We ran PBEsol on copper(I) tetrathiophosphate (Cu3PS4) [Pmn21] (+1.6% biaxial strain in the (001) plane) and found that its volume is 17.1 Å³/atom. When unstrained Cu3PS4 (Pmn21) is measured, the volume is 17.52 Å³/atom (diffraction).
When Ba2Ta2O7 [Imma] (on the lattice of Ba2Bi2O7) is calculated with SevenNet-l3i5 (machine-learned potential), the lowest optical phonon at the zone centre (negative if imaginary) is -275.0 cm⁻¹.
When KRb3Pt2H4 [P-4m2] (-2.4% uniaxial strain along [100]) is calculated with r2SCAN, the volume is 25.8 Å³/atom.
We ran LDA on NbMoN [P4/nmm] (-1% biaxial strain in the (001) plane) and found that its volume is 12.0 Å³/atom.
When GaAl3Sb3As [Pmm2] (+1.5% biaxial strain in the (100) plane, other dimensions held) is calculated with r2SCAN (remark: without LO-TO splitting), the highest zone-center phonon is 336 cm-1.
When CaZn2Ga2N4 [Cm] is calculated with PBEsol (remark: doubtful), the static dielectric constant is 21.4.
We ran PET-MAD-S 1.6 (machine-learned potential) on Sr4Sc4In3Ga [I4mm] and found that its shear modulus (Hill average) is 21.12 GPa, its Young's modulus (Hill average) is 53.30 GPa, its highest zone-centre vibration of the computed cell is 236.5 cm⁻¹, its energy of mixing from SrScIn and SrScGa in the P4/nmm structure is 11.03 meV/atom, its Poisson's ratio (Hill average) is 0.262 and its longitudinal speed of sound in a polycrystal is 3.965 km/s.
When IrCu3 [I4/mmm] is calculated with HSE03, the density of states within about 0.2 eV of the Fermi level is 0.342 states/eV per atom and the mean Fermi velocity is 3.063 10⁵ m/s.
When Ru2NiPdP2 [P-4m2] is calculated with PBEsol, the volume is 13.4 Å³/atom.
We ran r2SCAN on SrVNiAs2 [I-4m2] and found that its volume is 19.8 Å³/atom.
We ran r2SCAN on LuAu5 [F-43m] and found that its bulk modulus is 137 GPa.
We ran r2SCAN+D3(BJ) on BaS2O6 [R3] (remark: without LO-TO splitting) and found that its highest zone-center phonon is 1232 cm-1.
When MgZn4Se5 [I-4m2] is calculated with r2SCAN, the hole mass (harmonic mean over directions) is 0.346 m_e.
We ran GFN1-xTB (tight binding) on In4GaP4As [I-4m2] and found that its elastic constant C44 is 29.90 GPa, its Poisson's ratio (Hill average) is 0.336, its Vickers hardness (empirical estimate) is 3.716 GPa, its longitudinal speed of sound in a polycrystal is 4.606 km/s, its transverse speed of sound in a polycrystal is 2.291 km/s and its elastic Debye temperature is 259.1 K.
We ran rev-vdW-DF2 on dihafnium silicide (Hf2Si) [I4/mcm] (+2% uniaxial strain along [110]) and found that its volume is 18.8 Å³/atom.
When scheelite calcium tungsten oxide is calculated with HISS, the volume is 12.9 Å³/atom. In the lab, CaWO4 (I41/a) shows a volume of 13.03 Å³/atom (diffraction).
When MgCdSeTe [R3m] is calculated with PBEsol+D3(BJ), the electron effective mass is 0.13 m_e.
We ran r2SCAN on AlGaNb2O8 [Cm] and found that its mean distance from the Nb site to its first shell of neighbours is 1.932 Å.
We ran LDA on ScNbP2 [R-3m] and found that its density of states within about 0.2 eV of the Fermi level is 0.399 states/eV per atom and its mean Fermi velocity is 4.630 10⁵ m/s.
We ran r2SCAN on Ga2GeSe [I-42d] and found that its highest zone-centre vibration of the computed cell is 296.5 cm⁻¹.
When β-lead(IV) oxide (+0.75% uniaxial strain along [100]) is calculated with LDA (remark: doubtful: the cells may differ in a second way, such as a distortion that only some of them made, so their differences needn't come from the stated change), the energy relative to the unstrained cell is -0.886 meV/atom and the uniaxial stress, positive in tension is 0.314 GPa.
We ran LDA on AlB2-type ScB2 [P6/mmm] and found that its lowest optical phonon at the zone centre (negative if imaginary) is 435.3 cm⁻¹.
When Au2CdSiTe4 [I-42m] is calculated with PBEsol, the volume is 30.2 Å³/atom.
We ran PET-OMat-S (machine-learned potential) on KRhF6 [R-3] (remark: doubtful; without LO-TO splitting) and found that its highest zone-center phonon is 611 cm-1.